First-principles data

LiRuSi₂O₆ (#146) was studied in CHGNet 0.3.0 (machine-learned potential), where its Hill-averaged shear modulus G_H equals 85.41 GPa, its Hill-averaged Young's modulus equals 225.7 GPa, its elastic tensor component C11 equals 340.1 GPa, its elastic tensor component C12 equals 159.9 GPa, its elastic tensor component C13 equals 142.8 GPa and its elastic tensor component C33 equals 327.3 GPa.
Co₂FePd (#129) was studied in r²SCAN, where its formation energy equals -0.11 eV per atom.
gallium vanadate (GaVO₄) (#63) (+1.5% [100] uniaxial strain, lateral dimensions fixed) was studied in PBEsol, where its calculated bandgap equals 2.99 eV.
TiMnCo₄Pb₂ (#129) was studied in SevenNet-0 (machine-learned potential) (remark: without LO-TO splitting), where its highest optical phonon frequency at Γ equals 202 cm-1.
Within LDA, Cu₈Ti₃ (#12) is found to have a density of states within about 0.4 eV of the Fermi energy of 0.758 states/eV per atom and a highest spin magnetic moment among all atomic sites of 0.000 Bohr magnetons.
Within LDA+SOC, SiTe2 (P63/mmc) is found to have a formation energy of 0.19 eV per atom.
Within HISS, C₁₈H₁₀Cl₂ (#2) (remark: doubtful) is found to have a conduction-band effective mass of 3.75 m_0.
Within SG4, TiGe (P4/mmm) is found to have a density of states within about 0.2 eV of the Fermi energy of 0.591 states/eV per atom and an average band velocity magnitude at E_F of 4.292 10⁵ m/s.
Within PBEsol, β-NbPt₃ (pressure: 15 GPa) is found to have a cell volume per atom of 14.7 Å³/atom. In the lab, NbPt3 (P21/m) at ambient pressure shows a volume of 15.35 Å³/atom (diffraction).
Within r²SCAN, YScGaN₃ (#44) (pressure: 2.5 GPa) is found to have a lattice parameter a of 3.197 Å, a unit cell dimension b of 4.670 Å, a c-axis length of 9.518 Å, a theoretical density of 5.739 g/cc, an average nearest-neighbor distance of 2.194 Å and a shortest Ga–neighbor distance in the first coordination shell of 2.122 Å.
Ba₇ScBi₂O₂ (#139) (in the unit cell of Ba₇GaBi₂O₂) was studied in r²SCAN, where its average nearest-neighbor distance equals 2.958 Å and its average of the 12 shortest interatomic distances from the Sc site equals 3.927 Å.
PdGeS (Pca21) was studied in HSE06, where its longest Ge–X distance (X = first-shell neighbor) equals 2.473 Å.
BeHgZnCdS₄ (#8) was studied in HSE06, where its average of the 4 shortest interatomic distances from the Be site equals 2.173 Å.
Ba2PdS (Fd-3m) was studied in LDA (remark: doubtful: it includes the strain energy of another functional's geometry), where its total-energy difference E − E(ordered R3̄m) equals 1.145 meV per atom.
Ba₃Nb₂ZrO₉ (#164) was studied in PBEsol, where its cell volume per atom equals 13.9 Å³/atom.
Within MACE-MPA-0 (machine-learned potential), LiGaGeO4 (I-4) is found to have a Hill-averaged shear modulus G_H of 33.85 GPa, a Hill-averaged Young's modulus of 84.23 GPa, an elastic tensor component C11 of 77.32 GPa, an elastic tensor component C12 of 29.57 GPa, an elastic tensor component C13 of 49.18 GPa and an elastic tensor component C33 of 99.34 GPa.